compound; space group; case; theory; remark; result; measured
monoclinic Ca4Pd4ZnHg; #12; -; GGA-PBEsol; -; formation energy per atom -0.67 eV atom⁻¹; -
Ba2MgB2O6; R-3m; -; r2SCAN+D4; -; "average high-frequency dielectric constant 3.288; mean long-wavelength refractive index 1.813; Δn (n_e − n_o) -0.116"; -
wadsleyite (Mg2SiO4); Imma; -; r²SCAN; without LO-TO splitting; highest-frequency Γ mode without LO–TO splitting 945 1/cm; Mg2SiO4 (Fd-3m): highest zone-centre phonon = 834 cm⁻¹ (Raman)
tetragonal NbMo4Pt2Ru; #115; -; SOGGA11; -; N(E) within ~0.2 eV of E_F 0.619 states/eV per atom; -
trigonal Ag2AsGaO4; #164; -; RPA@r2SCAN; -; formation energy per atom -0.93 eV atom⁻¹; -
monoclinic Cs3RbAu2P2; #6; -; HSE; -; formation energy per atom -0.48 eV atom⁻¹; -
tetragonal BaMn2Bi2; #139; under 1 GPa; r2SCAN+rVV10; -; max. atomic spin moment m_s 4.325 Bohr magnetons; BaMn2Bi2 (ThCr2Si2-type, I4/mmm) at ambient pressure: ordered moment = 3.83 μB (single crystal, for Mn, 4 K, single-crystal neutron diffraction)
ZnPbHgSnS4; Pmm2; -; HSE; doubtful: the gap is so narrow that the bands may be inverted; effective mass of electrons 0.23 m₀; -
rhombohedral Zr2Ir3Cd2; #166; -; r²SCAN; -; lowest Γ-point phonon frequency excluding acoustic modes (imaginary reported as negative) 71.40 1/cm; -
monoclinic BaAg2SiSTe3; #8; -; r2SCAN+rVV10; -; V/N 29.4 Å³/atom; -
Zr3MoRu2; P4/mmm; -; PET-OMAD-S (machine-learned potential); without LO-TO splitting; highest-frequency Γ mode without LO–TO splitting 264 1/cm; -
Ta2VN3; P-62c; -; GGA-PBEsol; -; formation energy per atom -1.26 eV atom⁻¹; -
tetragonal LaRh2Si2N; #139; ε_biax = +3% in the (100) plane; PET-OMAD-S (machine-learned potential); without LO-TO splitting; highest-frequency Γ mode without LO–TO splitting 877 1/cm; -
orthorhombic CsCuS; #63; -; AM05; without LO-TO splitting; highest-frequency Γ mode without LO–TO splitting 426 1/cm; -
tetragonal Al4NP2As; #115; -; CAM-B3LYP; -; theoretical lowest direct bandgap 4.551 eV; -
ThCr2Si2-type LaNi2As2; -; ε_biax = -1.5% in the (001) plane; BLYP; -; N(E) within ~0.2 eV of E_F 0.586 states/eV per atom; -
NaCu2; Fd-3m; -; HSE; -; lowest Γ-point phonon frequency excluding acoustic modes (imaginary reported as negative) 113.8 1/cm; -
tetragonal TiNbC; #109; -; GGA-PBEsol; -; "lowest Γ-point phonon frequency excluding acoustic modes (imaginary reported as negative) 183.0 1/cm; phonon contribution to the basal-plane electrical resistivity at 300 K 33.35 μΩ·cm; phonon-limited resistivity along the c axis at 300 K 39.69 μΩ·cm; λ_e-ph 0.417; mean free path l_e of conduction electrons at 300 K 3.917 nm"; -
orthorhombic K2AuBr2Cl2; #65; -; HSEsol; doubtful: a missing or small moment may come from starting with too little spin, or none; N(E) within ~0.4 eV of E_F 0.295 states/eV per atom; -
tetragonal Ti5CuAl4; #123; -; HSEsol; -; theoretical VBM–CBM gap 0.00 eV; -
trigonal CaYCu2Ge2; #164; -; SG4; -; V/N 19.0 Å³/atom; -
rhombohedral Zn2SiGeSe6; #146; -; rVV10; -; formation energy per atom -0.27 eV atom⁻¹; -
tetragonal SrNbNO2; #99; -; HSE; -; formation energy per atom -2.42 eV atom⁻¹; -
YSc2Pd3; P4/mmm; -; HSE; doubtful: it includes the strain energy of another functional's geometry; formation energy per atom -1.03 eV atom⁻¹; -
tetragonal Ca4PdZn; #123; -; r²SCAN; -; "crystallographic density D_x 3.151 g/cm3; mean NN distance 3.100 Å; lattice parameter along the a axis 3.630 Å; c 13.28 Å; avg. NN distance at the Pd site (8 neighbors) 3.063 Å"; -
tetragonal Pd5ZnSe; #123; -; AM05; -; theoretical VBM–CBM gap 0.00 eV; -
Hf3N4; Fd-3m; -; HSE; -; theoretical VBM–CBM gap 1.93 eV; Hf3N4 (I-43d): band gap = 2.05 eV (soft X-ray absorption and emission spectroscopy)
monoclinic Pd5Sn; #5; -; PET-OMAD-S (machine-learned potential); without LO-TO splitting; highest-frequency Γ mode without LO–TO splitting 203 1/cm; -
trigonal BaAl2Ge2O8; #147; -; r²SCAN; -; "crystallographic density D_x 3.794 g/cm3; mean NN distance 1.810 Å; lattice parameter along the a axis 5.407 Å; c 8.030 Å; avg. NN distance at the Ba site (6 neighbors) 2.781 Å"; -
trigonal Sn2GeSi9; #156; -; GGA-PBEsol; -; "elastic stiffness c33 175.3 GPa; elastic stiffness c44 37.72 GPa; ν_VRH 0.267; Vickers hardness predicted by an empirical model 6.514 GPa; longitudinal wave velocity of the polycrystalline aggregate 6.226 km/s; aggregate shear-wave velocity V_S 3.513 km/s"; -
rhombohedral ordered MgSe0.5Te0.5; #166; ε_biax = -1.6% in the (0001) plane; r²SCAN; -; theoretical VBM–CBM gap 0.89 eV; -
tetragonal Ni5Ag; #123; -; r²SCAN; -; formation energy per atom 0.14 eV atom⁻¹; -